First-principles data

1. InAlPSb [Pmm2], -3% biaxial strain in the (001) plane: LMBJ calculated min. direct gap 0.738 eV
2. Sn2CdZnMg2O8 [Imm2, No. 44]: PBEsol calculated min. direct gap 1.823 eV
3. Ga3VO7 [R3m], +1% biaxial strain in the (11-20) plane: HSE06 calculated min. direct gap 4.994 eV
4. LuSb2O4Cl [P4/mmm]: SCAN+rVV10 calculated min. direct gap 1.748 eV
5. AlNbO4 [Cmmm]: mBEEF calculated min. direct gap 1.969 eV
6. ZnCu2I4 [I-42m, No. 121], +2% uniaxial strain along [100]: HSE06 calculated min. direct gap 3.086 eV [observed: ZnCu2I4 (I-42m): band gap 3.1 eV (film, optical absorption)]
7. ordered Al0.8Ga0.2N [Immm, No. 71], -3.6% biaxial strain in the (001) plane, other dimensions held: revPBE0+SOC calculated min. direct gap 5.658 eV
8. boron phosphide [R-3m, No. 166]: GW (G0W0 from HSE06) calculated min. direct gap 3.498 eV [observed: BP (F-43m): smallest direct gap 4.25 eV (film, photo- and electroreflectance)]
9. ZnSn3O4 [Amm2, No. 38]: r²SCAN+rVV10 calculated min. direct gap 2.275 eV
10. zirconium molybdate [C2/m, No. 12], +1.12% shear strain between [100] and [010]: HSE06+D3(BJ) calculated min. direct gap 4.760 eV, strain energy per atom 0.256 meV/atom, shearing stress 0.472 GPa
11. Ga3PO7 [R3m, No. 160]: r²SCAN+rVV10 calculated min. direct gap 4.255 eV
12. ZnMg2N2 [I4/mmm, No. 139]: HSE06 calculated min. direct gap 1.402 eV